First-principles data

Formula	Symmetry	Case	Theory	Remark	Result	experiment
ordered Sn0.375Si0.125Ge0.5	P3m1	+1.5% equibiaxial strain in (0001), other strain components zero	PBE+D3+SOC	-	computed energy band gap 0.00 eV	-
molybdenum germanide MoGe	P6/mmm	-	PBE	-	average DOS within approximately ±0.2 eV of the Fermi level 0.614 states/eV per atom	-
ordered NiGe0.25Si0.75	Pm	-	PBE	-	formation enthalpy -0.45 eV per atom	-
lead cadmium sulfide PbCdS2	Cm	-1.5% uniaxial deformation along [001]	HSE06@PBE	-	computed minimum vertical band gap 1.940 eV	-
LiMn2O4	Imma	-	PBE+U	-	maximum spin magnetic moment on a single atom 3.890 μB	-
magnesium zinc cadmium oxide MgZn3Cd2O6	Cm	biaxially strained by +2% in the (100) plane	PBE	-	largest Cd–ligand distance in the first coordination shell 2.256 Å; strain component in the direction normal to (100) -2.328 %	-
W2RuAl5 intermetallic	P4/mmm	-	MACE-MPA-0 (machine-learned potential)	without LO-TO splitting	top zone-centre optical mode 329 1/cm	-
MnFePt2 intermetallic	I-4m2	-0.5% uniaxial deformation along [001]	RPBE	-	magnetic moment 0.13 μB/atom	-
titanium vanadium silicide TiVSi4	Amm2	-	r2SCAN	-	average DOS within approximately ±0.2 eV of the Fermi level 0.434 states/eV per atom	-
lanthanum titanium oxide LaTiO3	P3m1	-	PBEsol	-	magnetic moment 0.20 μB/atom	LaTiO3 (phase not stated): saturation moment per atom = 0.0014 μB (4.2 K, weak ferromagnet)
cubic perovskite KNiF3	Pm-3m	-1.2% uniaxial strain along [110]	PBEsol+U	-	magnetic moment 0.00 μB/atom	-
silver barium tin sulfide Ag2BaSnS4	C2/m	-	LDA	doubtful	average DOS within approximately ±0.2 eV of the Fermi level 0.322 states/eV per atom	-
PbGe4	I-4m2	+1.2% biaxial strain in the (001) plane	optB88-vdW	doubtful	average DOS within approximately ±0.2 eV of the Fermi level 0.158 states/eV per atom	-
ScN	P-6m2	-	HSEsol	-	computed energy band gap 0.84 eV	ScN (rock salt, Fm-3m): band gap = 1.2 eV (ARPES)
As2 B3 P1	Imm2	-	r2SCAN	doubtful	CBM effective mass 0.30 m_0	-
As1 Ga3 In2 N6	P3m1	-	PET-OMAD-S (machine-learned potential)	-	average volume per atom 13.2 A^3/atom	-